Computed values

Ba$_{2}$CdSbO$_{6}$ (Fm$\bar{3}$m); SevenNet-0 (machine-learned potential); volume: 16 Å³ per atom
LaYO$_{3}$ (P2/m); SevenNet-l3i5 (machine-learned potential); volume: 15 Å³ per atom
zinc-blende GaAs; OFR2; volume: 22 Å³ per atom [expt.: volume 22.59 Å³/atom (diffraction)]
rock-salt SnAs (Fm$\bar{3}$m); PBEsol; volume: 23 Å³ per atom